Rb2NaRhCl6 (P-3m1) / r2SCAN+rVV10 / Rh–Cl nearest-neighbor distance: 2.36 Å / Na–Cl nearest-neighbor distance: 2.68 Å / Rb–Cl nearest-neighbor distance: 3.38 Å
Al2PtSrGe (I4mm) / r2SCAN meta-GGA / plasma frequency: 4.60 eV / root mean square (RMS) electron velocity on the Fermi surface: 7.52 ×10⁵ m/s / λ × ρ0: 18.1 ×10⁻¹⁶ Ω m² / min. plasma freq.: 3.72 eV / maximum Drude plasma frequency: 4.99 eV / ρ0λ along the best axis: 15.8 ×10⁻¹⁶ Ω m²
Ba2NpSe4 (Pbam) / r2SCAN+rVV10 / Np magnetic moment: 3.05 μB
NpMnKCl6 (P-31c) / r2SCAN+U / absolute local spin moment on Mn including SOC: 4.51 μB / absolute local spin moment on Np including SOC: 3.57 μB
Na2HPO3 (P21/c) / r2SCAN meta-GGA / average partial charge on sodium by Bader partitioning: 0.89 e / average partial charge on hydrogen by Bader partitioning: -0.62 e / average partial charge on phosphorus by Bader partitioning: 3.66 e / average partial charge on oxygen by Bader partitioning: -1.60 e
MnBaGe (P4/nmm) / r2SCAN meta-GGA / cell volume per atom: 26.9 Å3/atom; vs experimental value: volume 26.93 Å³/atom (diffraction)
NiTi3Te6 (R-3) / r2SCAN meta-GGA / Ni–Te nearest-neighbor distance: 2.70 Å / Ti–Te nearest-neighbor distance: 2.78 Å
Pr3MnBi5 (P63/mcm) / r2SCAN+rVV10 / reflectivity for light of wavelength 450 nm: 51 % / reflectivity for light of wavelength 550 nm: 53 % / reflectivity for light of wavelength 633 nm: 53 % / reflectivity for light of wavelength 650 nm: 53 %
MoPt2Zn (P4/mmm) / r2SCAN meta-GGA / Fermi-level DOS including spin-orbit effects: 0.47 per eV per atom
MnMgY2O6 (P2_1/c) / r2SCAN+U / hole effective mass at 9 degrees from the direction perpendicular to the ab plane: 2.0 mₑ / mh* (∥ b): 9.4 mₑ / effective mass of holes at 9° to the a-axis: 10 mₑ
Pd3HfSc2Ge3 (Amm2) / r2SCAN meta-GGA / size of the Hf NMR quadrupolar coupling CQ: 261 MHz / highest Hf NQR frequency: 51.7 MHz
Ru2Rh9Pt (P4/mmm) / r2SCAN meta-GGA / N(EF): 1.11 per eV per atom